First-principles data

At the a photovoltaic cell's simulation (drift-diffusion, with HSE06's gap and AMSET on r²SCAN's bands) level, SbAsSe3 (Pnma, #62) shows a PCE under a 638 nm laser of 19.2 %, a fill factor under 638 nm laser illumination of 73 %, a short-circuit responsivity under a 638 nm laser of 512 mA/W and a PV cell open circuit voltage under laser light (λ = 638 nm) of 0.51 V. According to r2SCAN, Ti4MnSb2 (I4/mcm, #140) has a K0 of 84 GPa. According to r2SCAN, the (103) surface of chalcopyrite ZnGeSb2 (I-42d) has a surface energy of 0.7 J/m2. At the the RPA on a second structure type (on r²SCAN's orbitals) level, chalcopyrite cadmium germanium phosphide shows a relative energy of the α-NaFeO2 structure type in the random-phase approximation of 309 meV/atom and an abs(ΔE_RPA) relative to the alpha-NaFeO2-type phase of 309 meV/atom. According to HSEsol, defect chalcopyrite cadmium indium telluride (I-4, #82) has a formation energy of -0.5 eV per atom. According to r2SCAN, a (212) slab of Hf7N8 (P-1, #2) has a vacuum work function of 2.2 eV. According to r2SCAN, BaZn2O3 (Immm) has a net magnetic moment μ of 0.0 Bohr magnetons per atom. At the r²SCAN+rVV10 level, CuCd2AlTe4 (I-42m, #121) shows a K0 of 50 GPa. According to the RPA on the bulk modulus (on r²SCAN's orbitals), YHfNi (P4/nmm, #129) has a RPA bulk modulus of 95.3 GPa. At the r2SCAN level, a (10-10) slab of Mg2In (P-62m, #189) shows a surface energy of 0.7 J/m2. At the optB86b-vdW level, MgHf (P4/nmm) shows a hafnium d-projected DOS at the Fermi energy of 0.67 per eV per Hf atom. According to G0W0@HSE06 (with r²SCAN's spin-orbit coupling added), NbBO4 (I41/amd, #141) (start: HSE06) has a smallest direct quasiparticle gap from G0W0 on top of HSE06, including SOC of 4.76 eV and an Eg^dir − Eg (HSE06+G0W0, with SOC) of 0.00 eV. According to r2SCAN, B1 lutetium monoselenide has an average volume per atom of 22 A^3/atom. Measurements on LuSe (Fm-3m) find a volume of 21.67 Å³/atom (diffraction). At the HSE06 level, InGaSeS (P-3m1, #164) shows a calculated bandgap of 2.1 eV. At the r2SCAN level, a (111) slab of Sc2CuSi3 (Fmmm, #69) shows a vacuum work function of 4.4 eV. According to r2SCAN, Fe10GaB3 (Fm-3m, #225) has a formation energy of -0.1 eV per atom.